First-principles data

## rhombohedral C$_5$N$_4$ (space group R3c)
HSE06+D3 results
lattice parameter a: 8.986 Å
cell length c: 11.59 Å
crystal density: 1.427 g/cm^3
mean distance to the closest neighbouring atom: 1.185 Å
smallest first-neighbour distance of nitrogen: 1.147 Å
d$_{max}$ from N to its first coordination shell: 1.148 Å
measured: a = 9.062, c = 11.625 Å

## ζ′-Au$_5$Sn, +1.5% biaxial strain in the (0001) plane
DFT (r2SCAN) results
lattice parameter a: 5.207 Å
cell length c: 14.26 Å
crystal density: 16.42 g/cm^3
mean distance to the closest neighbouring atom: 2.921 Å
smallest first-neighbour distance of gold: 2.914 Å
d$_{max}$ from Au to its first coordination shell: 3.036 Å
measured: unstrained Au5Sn (ζ', R32): density = 16300 kg/m³; unstrained Au5Sn (R32): a = 5.092, c = 14.333 Å (diffraction)

## triclinic C$_4$H$_8$N$_2$O$_2$Se (space group P$\bar{1}$)
HSE06+D3 results
lattice parameter a: 5.896 Å
cell length b: 7.130 Å
cell length c: 8.670 Å
crystal density: 1.928 g/cm^3
mean distance to the closest neighbouring atom: 1.168 Å
smallest first-neighbour distance of carbon: 1.072 Å

## tetragonal Pd$_5$Ag$_2$As (space group I4/mmm), -1.5% biaxial strain in the (110) plane
DFT (r2SCAN) results
lattice parameter a: 4.237 Å
cell length c: 13.91 Å
crystal density: 10.96 g/cm^3
mean distance to the closest neighbouring atom: 2.695 Å
smallest first-neighbour distance of arsenic: 2.655 Å
d$_{max}$ from As to its first coordination shell: 3.059 Å